Computed values

| Compound | Space group | Case | Theory | Remark | Result | measured |
|---|---|---|---|---|---|---|
| CrRh4CoAl2 | P4/mmm | - | DFT-PBEsol | - | magnetic moment per atom 0.69 μB per atom | - |
| Ga7AlS8 | P3m1 | - | vdW-DF2 | - | harmonic mean of the directional hole effective masses 0.441 m0 | - |
| rhombohedral Sc₄PdPt₂Ga | No. 166 | under uniaxial strain of +0.75% in the [0001] direction | DFT (r2SCAN) | - | cell parameter a 4.658 angstrom; cell length c 23.06 angstrom; density 8.580 g/cc; avg. NN distance rNN 2.832 angstrom; shortest Sc–X distance (X in the first shell) 2.817 angstrom; longest center-to-vertex distance in the Sc coordination polyhedron 3.297 angstrom | - |
| tetragonal FeI₄ | No. 121 | - | r2SCAN+D3(BJ) | - | C13 11.19 GPa; C33 15.75 GPa; C44 3.33 GPa; largest single-site spin moment (m_max) 3.552 μB; polycrystalline Poisson's ratio ν (Hill average) 0.389 | - |
| tetragonal niobium pentafluoride (NbF₅) | No. 85 | P = 6 GPa | r2SCAN+D3(BJ) | doubtful | harmonic mean of the directional hole effective masses 4.654 m0 | - |
| vacancy-ordered double perovskite cesium titanium iodide | - | - | r2SCAN+D3(BJ)-ATM | - | formation energy per atom -1.57 eV per atom | - |
| tetragonal Mn₂GeSe₄ | No. 121 | under uniaxial strain of -1.6% in the [001] direction | DFT (r2SCAN) | doubtful: it relaxed to a cell whose proportions differ from the given one's by over 8% | CBM effective mass 0.90 m0 | - |
| orthorhombic HfZr₆In | No. 38 | - | DFT-PBEsol | - | D(E) averaged from about 0.4 eV below to about 0.4 eV above EF 1.217 states/eV per atom | - |
| monoclinic lanthanum gadolinium oxide (LaGdO₃) | No. 13 | - | SevenNet-0 (machine-learned potential) | - | incompressibility 117 GPa | - |
| monoclinic C₈H₄N₂ | No. 14 | P = 2 GPa | PET-OMat-S+D3(BJ) (machine-learned potential) | - | average volume per atom 9.9 Å³ per atom | C8H4N2 (P21/c) at ambient pressure: volume = 11.77 Å³/atom (293 K, diffraction) |
| monoclinic TaTiPtSe₆ | No. 8 | P = 1 GPa | PBEsol+DMFT | - | maximum dynamically screened moment of a d shell in the paramagnetic state 0.264 μB; maximum equal-time d-shell moment 1.519 μB; QP mass enhancement 1.136 | - |
| orthorhombic CaCu₄P₂ | No. 65 | - | MS-PBEl | doubtful: it includes the strain energy of another functional's geometry | formation energy per atom -0.37 eV per atom | - |
| tetragonal V₂CrRh₉ | No. 123 | in the unit cell of V₂CrCo₉ | DFT (r2SCAN) | - | D(E) averaged from about 0.4 eV below to about 0.4 eV above EF 0.562 states/eV per atom; spin polarisation near the Fermi level 24.18 %; isotropic shear modulus μ (Hill approximation) 354.1 GPa; aggregate Young's modulus Y (VRH) 925.7 GPa; C11 1107 GPa; C12 645.7 GPa | - |
| cubic LaPd₂ | No. 227 | in the unit cell of YbPd₂ | DFT (r2SCAN) | - | computed E_gap 0.00 eV | - |
| trigonal Zr₃TaSn₂ | No. 164 | - | PET-OMAD-S (machine-learned potential) | - | minimum optical phonon frequency ω_min at the Γ point (imaginary modes negative) 68.36 cm-1 | - |
| cubic Mo₃Al₂C | No. 213 | - | revTPSS | - | D(E) averaged from about 0.4 eV below to about 0.4 eV above EF 0.661 states/eV per atom | - |
| hexagonal Cs₂NaP | No. 194 | - | vdW-DF3-opt2 | - | harmonic mean of the directional hole effective masses 2.337 m0; isotropic shear modulus μ (Hill approximation) 7.00 GPa; aggregate Young's modulus Y (VRH) 17.55 GPa; C11 28.59 GPa; C12 11.27 GPa | - |
| Li3PSe4 | I-42m | - | vdW-DF3-opt1 | - | formation energy per atom -0.77 eV per atom | - |
| As4Te3 | R-3m | - | DFT-PBEsol | - | D(E) averaged from about 0.2 eV below to about 0.2 eV above EF 0.106 states/eV per atom | - |
| monoclinic Ge₂Sb₄SeTe₇ | No. 6 | +2.25% [010]/[001] shear strain | DFT (LDA) | - | E(ε) − E(0) 1.480 meV/atom; τ 0.702 GPa | - |
| rhombohedral HfNbMoS₆ | No. 146 | - | OFR2 | not the ground state | computed E_gap 0.00 eV | - |
| trigonal Ni₃Pd₆Sn₂Bi | No. 156 | - | SevenNet-l3i5 (machine-learned potential) | - | C11 193.2 GPa; C12 147.1 GPa; C13 108.3 GPa; C33 200.6 GPa; C44 -4.08 GPa | - |
| rhombohedral PdPbI₆ | No. 166 | -0.75% (0001) biaxial strain | hybrid DFT (HSE06) | doubtful: the k-mesh, or the interpolation on it, may be too coarse | D(E) averaged from about 0.2 eV below to about 0.2 eV above EF 0.141 states/eV per atom | - |
| orthorhombic Cs₂Ag₂ZrSe₄ | No. 21 | - | DFT (r2SCAN) | - | harmonic mean of the directional hole effective masses 0.810 m0 | - |